DFT results

At the PBEsol with the coupling to phonons level, ScMg₂Zr₂ (space group I4/mmm, No. 139) shows a Sommerfeld coefficient γ of 18.60 mJ/(mol K²).

At the r2SCAN level, Hg₃Se (space group P4/mmm, No. 123) shows a magnetic moment of 0.00 μB/atom.

At the r2SCAN level, NaSbBr2F4 (space group P42/m) shows a calculated band gap of 3.03 eV.

At the HSE06 level, KScO₂ (space group P6₃/mmc, No. 194) shows a calculated band gap of 5.48 eV.

According to r2SCAN+rVV10, KPb (space group R3̄m, No. 166) has a volume of 38.2 Å³/atom. Measurements on KPb (I41/acd) find a volume of 39.21 Å³/atom (diffraction).

At the HSE06 level, Nowotny–Juza lithium zinc arsenide shows a volume of 17.4 Å³/atom.

According to r2SCAN+rVV10, Y₃CuO₆ (space group C2/m, No. 12) has a magnetic moment of 0.00 μB/atom.

At the HSE06 level, Pb(SCN)Cl (space group Pnma) shows a calculated band gap of 4.02 eV.

According to r2SCAN+D4, LiBiS2 (space group Fd-3m) has a volume of 21.3 Å³/atom.

According to r2SCAN+rVV10, vanadium dioxyfluoride (space group P2₁, No. 4) has a lowest optical vibration of 157 cm⁻¹ and a highest vibration at Γ, with the longitudinal shift of 1068 cm⁻¹.

According to PBEsol, ZnB₂N₂ (space group P3̄m1, No. 164) (wavelength: 633, thickness: 10) has a yellowness b* of 4, a chroma C* of 14, a share of sunlight that a flat surface absorbs of 58 %, a share of daylight that a film 10 nm thick passes of 49 % and a width of the hyperbolic range of photon energy of 1.30 eV.

According to the Bethe-Salpeter equation (on r2SCAN's bands), Rb₂CeCl₆ (space group Fm3̄m, No. 225) has a binding energy of the lowest singlet exciton by the Bethe-Salpeter equation of 1.835 eV, a height of the first bright exciton above the lowest singlet of 298 meV, a total oscillator strength of the first bright exciton of 0.24 per nm³ and a height of the lowest singlet exciton above the lowest triplet of 60.7 meV.